crystal, symmetry, system, theory, remark, cell volume per atom [Å^3/atom], experiment
t-tellurium, -, -, MACE-MPA-0+D3(BJ) (machine-learned potential), doubtful: it relaxed to a cell whose proportions differ from the given one's by over 8%, 30.8, volume 33.94 Å³/atom (diffraction)
vanadium(III) oxychloride (VOCl), "P2/c, #13", -, LDA, -, 14.2, VOCl (Pmmn): volume 16.44 Å³/atom (diffraction)
Ge2SeTe, Pmn21, -, r²SCAN+rVV10, -, 26.1, -
InGa3Se3S, P3m1, -, PBE+D3(BJ), -, 24.8, -
Ta₃VS₁₀, "Pm, #6", -, PET-MAD-S 1.6 (machine-learned potential), doubtful: it relaxed to a cell whose proportions differ from the given one's by over 8%, 28.2, -
L10 PtCo, -, -, optB86b-vdW, "not the ground state; doubtful: the run may have ended in a false, metastable or unconverged electronic or spin state", 13.1, volume 13.34 Å³/atom (diffraction)
strontium aluminum tantalate (Sr₂AlTaO₆), "P4/mmm, #123", under 4 GPa pressure, MACE-MPA-0 (machine-learned potential), -, 12.2, -
PdAuAgIn, "F-43m, #216", (111) in-plane biaxial strain of +1.5%, LDA, -, 16.9, -